Simulation summary

Formula & Space group & Case & expt. & Theory & Calculated bandgap energy [eV] \\
\hline
BaFCl & P4/nmm & on the lattice of SrFCl & - & PBE0@PBE & 7.15 \\
fluorite-type BaF$_2$ & - & - & band gap = 10.6 eV & GW (G0W0@LDA) & 9.99 \\
graphite (C) & P63/mmc & +1.5% biaxial strain in the (0001) plane & unstrained C (graphite, P63/mmc): band gap = 0.0 eV (0 K) & DFT (LDA) & 0.00 \\
CaMgGe$_2$O$_6$ & R$\bar{3}$ & - & - & DFT (PBE) & 3.86 \\
InP & - & +2% uniaxial strain along [111], other dimensions held & unstrained InP (zincblende, F-43m): band gap = 1.34 eV (300 K, direct) & DFT (LDA) & 0.53 \\
ZrCu & P4/nmm & - & - & DFT (r2SCAN) & 0.00 \\
antiperovskite Sr$_3$NBi & - & - & band gap = 0.89 eV (powder, diffuse reflectance) & GW (G0W0@PBE) & 0.54 \\
CaIr$_2$ & Fd$\bar{3}$m & on the lattice of SrIr2 & unstrained CaIr2 (Fd-3m): band gap = 0 eV (a metal, no gap) & vdW-DF2 & 0.00 \\